Computed values

We ran DFT-LDA on Na3MnH6 [R-3] (-3.6% biaxial strain in the (11-20) plane) and found that its largest local spin magnetic moment μ_spin is 2.333 Bohr magnetons.
We ran DFT-LDA on VH4O2BrCl [Cm] (remark: not the ground state) and found that its largest local spin magnetic moment μ_spin is 3.053 Bohr magnetons.
We ran HSE on Ba2CrNbS6 [Fm-3m] (remark: not the ground state) and found that its largest local spin magnetic moment μ_spin is 2.846 Bohr magnetons.
We ran HSE on CuPtF6 [R-3] (under uniaxial strain of -2% in the [0001] direction) and found that its largest local spin magnetic moment μ_spin is 0.872 Bohr magnetons.
When Fe2BiSbO8 [Immm] (under uniaxial strain of +2.4% in the [100] direction, other dimensions fixed) is calculated with r²SCAN, the largest local spin magnetic moment μ_spin is 4.062 Bohr magnetons, the total energy per atom referenced to zero strain is 7.852 meV/atom and the uniaxial stress σ (positive in tension) is 8.848 GPa.
When RbFeSe2 [C2/c] is calculated with DFT-LDA, the largest local spin magnetic moment μ_spin is 2.990 Bohr magnetons. In experiments on it, the ordered moment is 2.66 μB (powder, for Fe, neutron diffraction).
When CdMnTe2 [Pmm2] is calculated with TASK (remark: not the ground state), the largest local spin magnetic moment μ_spin is 4.569 Bohr magnetons.
When ilmenite-type sodium manganese trichloride (+3% biaxial strain in (11-20), no Poisson relaxation) is calculated with HSE, the largest local spin magnetic moment μ_spin is 4.644 Bohr magnetons, the total energy per atom referenced to zero strain is 7.779 meV/atom and the mean in-plane normal stress in the tension-positive convention is 1.610 GPa.